According to DFT-r2SCAN, Ni7Ga (space group Fm-3m, #225) has a formation energy from the elements of -0.12 eV per atom.

According to DFT-r2SCAN, Hf2TiO6 (space group C2/c, #15) has a formation energy from the elements of -3.60 eV per atom.

According to DFT-PBEsol, Pd16S7 (space group I-43m) has a formation energy from the elements of -0.32 eV per atom. In the lab, Pd16S7 (I-43m) shows a formation enthalpy of -579 kJ/mol (give or take 0.016, at 298 K, by high-temperature mixing calorimetry).

At the DFT-r2SCAN level, MgSiO3 (space group P-1, #2) shows a formation energy from the elements of -3.03 eV per atom. In experiments on MgSiO3 (I), the formation enthalpy is -1548.9 kJ/mol (298.15 K, HF solution calorimetry).

At the DFT-r2SCAN level, nickeline (NiAs) shows a formation energy from the elements of -0.29 eV per atom. When it is measured, the formation enthalpy is -72 kJ/mol, or -0.373 eV/atom (hexagonal, 298 K).

At the DFT-r2SCAN level, ZrGe2 (space group Cmmm, #65) shows a formation energy from the elements of -0.55 eV per atom.

At the DFT-PBEsol level, WPt3 (space group P-3m1, #164) shows a formation energy from the elements of -0.17 eV per atom.

At the r²SCAN+rVV10 level, BaBiInS4 (space group Pnma) shows a formation energy from the elements of -1.19 eV per atom.

At the DFT-r2SCAN level, wadeite-type K2HfSi3O9 shows a formation energy from the elements of -3.08 eV per atom.

According to B3LYP, TlCu12Al11Te12S12 (space group P1, #1) has a formation energy from the elements of -0.70 eV per atom.

At the DFT-r2SCAN level, W2P (space group P21/m, #11) shows a formation energy from the elements of -0.23 eV per atom.

According to DFT-r2SCAN, Zr2Ni3Si5 (space group Ibam, #72) has a formation energy from the elements of -0.69 eV per atom.

According to DFT-r2SCAN, Zr3Te4 (space group P63/m) has a formation energy from the elements of -1.08 eV per atom.

According to DFT-r2SCAN, NiPt2Sn3 (space group P63/mmc, #194) has a formation energy from the elements of -0.49 eV per atom.

According to DFT-r2SCAN, TaNbAuC (space group R-3m, #166) has a formation energy from the elements of -0.50 eV per atom.

At the r²SCAN+rVV10 level, AgMn2InTe4 (space group I-42m, #121) shows a formation energy from the elements of -0.43 eV per atom.

At the DFT-r2SCAN level, Na3Al5Se8 (space group P422, #89) shows a formation energy from the elements of -1.02 eV per atom.

According to DFT-r2SCAN, WMo2C2O2 (space group R-3m, #166) has a formation energy from the elements of -0.96 eV per atom.

At the DFT-HSE06 level, Sc2Ga4O9 (space group C2/m, #12) shows a formation energy from the elements of -2.55 eV per atom.

At the r²SCAN+rVV10 level, Cs2S (space group I4/mcm, #140) shows a formation energy from the elements of -1.12 eV per atom. When Cs2S (Pnma) is measured, the formation enthalpy is -360 kJ/mol (298 K).

According to PBE0, Al16P8I13Br11 (space group P1, #1) has a formation energy from the elements of -0.86 eV per atom.

At the r²SCANh level, CrRhO3 (space group R-3) shows a formation energy from the elements of -1.71 eV per atom.

According to DFT-r2SCAN, NbMnSi (space group Pnma, #62) has a formation energy from the elements of -0.61 eV per atom.

At the HSEsol level, Cd11Zn4InNTe15 (space group Cm, #8) (no spin) shows a formation energy from the elements of -0.47 eV per atom.

At the DFT-r2SCAN level, LaRu3RhAs12 (space group R-3, #148) shows a formation energy from the elements of -0.61 eV per atom.

According to r²SCANh, Ag3VS4 (space group I-42m, #121) has a formation energy from the elements of -0.51 eV per atom.

At the r²SCAN+D4 level, GaThSe3 (space group R-3, #148) shows a formation energy from the elements of -1.30 eV per atom.

At the r²SCAN+rVV10 level, HgZn36Mn2PtTe40 (space group Pm, #6) shows a formation energy from the elements of -0.50 eV per atom.

At the PBE0 level, Tl3PaF8 (space group Pm-3m, #221) shows a formation energy from the elements of -2.98 eV per atom.

At the r²SCAN+D4 level, Ge2Sb2Se5 (space group P-3m1, #164) shows a formation energy from the elements of -0.22 eV per atom.

At the DFT-r2SCAN level, full-Heusler Rh2MnSi shows a formation energy from the elements of -0.74 eV per atom.

According to DFT-r2SCAN, HfTaV2Re2 (space group Imm2, #44) has a formation energy from the elements of -0.41 eV per atom.